* HfZr3Mo2Si4 in Cm: optPBE-vdW (remark: doubtful: it includes the strain energy of another functional's geometry) formation energy per atom -0.7 eV per atom
* AgTa₂ in Fmmm: hybrid DFT (HSE06) near-Fermi-level density of states (DOS, window half-width ≈ 0.2 eV) 0.481 states/eV per atom, average v_F 5.487 10⁵ m/s
* Pu₄As₃P in Pm-3m: hybrid DFT (HSE06) near-Fermi-level density of states (DOS, window half-width ≈ 0.2 eV) 0.874 states/eV per atom, electron spin polarization in an energy window around E_F 95.32 %, maximum spin magnetic moment on a single atom 4.836 μ_B
* Ge₂SeTe in Pmn2₁: r²SCAN+rVV10 distance from Ge to its farthest first-shell neighbor 2.747 Å
* MnAgF₃ in Pm-3m, on the lattice of AgZnF3: hybrid DFT (HSE06) computed energy gap 0.0 eV
* Mg2In4AlZnSn4 in I222, -0.5% biaxial strain in the (010) plane: hybrid DFT (HSE06) (remark: doubtful) near-Fermi-level density of states (DOS, window half-width ≈ 0.4 eV) 0.310 states/eV per atom
* Al₆AgNiPt₂ in P3m1: DFT-PBEsol volume per atom 16 Å³ per atom
* Zn₃Cd₂S₂Se₃ in Imm2: TASK computed lowest direct band-gap energy E_dir 2.535 eV
* GaMn₂Mo in Fm-3m: PBEsol+DMFT largest long-lived d-shell local moment in the paramagnetic state 1.681 μ_B, largest instantaneous d-shell moment m_inst 2.599 μ_B, mass enhancement m*/m 3.220
* Ga2B3N3P2 in I-4m2, at 9 GPa: DFT-PBEsol cell parameter a 2.839 Å, c-axis lattice parameter 23.74 Å, mass per unit volume 4.788 g/cm3, ⟨d_NN⟩ 1.754 Å, shortest B–neighbor distance in the first coordination shell 1.633 Å, distance from B to its farthest first-shell neighbor 1.846 Å
* V2MoS8 in Cmm2, at 1.5 GPa: HSE06+D3(BJ) computed energy gap 0.0 eV
* α′-InAg₃, +2.4% uniaxial strain along [111]: LAK near-Fermi-level density of states (DOS, window half-width ≈ 0.2 eV) 0.285 states/eV per atom, average v_F 12.94 10⁵ m/s
* chalcopyrite cadmium tin diarsenide in I-42d, +2% uniaxial strain along [100], other dimensions held: DFT (r2SCAN) ⟨d_NN⟩ 2.650 Å, shortest Cd–neighbor distance in the first coordination shell 2.680 Å, distance from Cd to its farthest first-shell neighbor 2.681 Å
* Pb₃Hg₂S₃Se₂ in Imm2: vdW-DF2 computed energy gap 0.0 eV
* CuPS₃ in P4₂/mnm, at 1 GPa: hybrid DFT (HSE06) cell parameter a 5.314 Å, c-axis lattice parameter 14.89 Å, mass per unit volume 3.012 g/cm3, ⟨d_NN⟩ 2.081 Å, shortest P–neighbor distance in the first coordination shell 2.001 Å, distance from P to its farthest first-shell neighbor 2.100 Å; vs expt.: CuPS3 (P42/mnm) at ambient pressure: a = 5.256, c = 15.066 Å (X-ray diffraction)
* Lu2AlNbO7 in Cm, +0.8% biaxial strain in the (001) plane: DFT-PBEsol total energy per atom referenced to zero strain 0.980 meV atom⁻¹, direction-averaged in-plane stress σ_ip (positive for tension) 1.569 GPa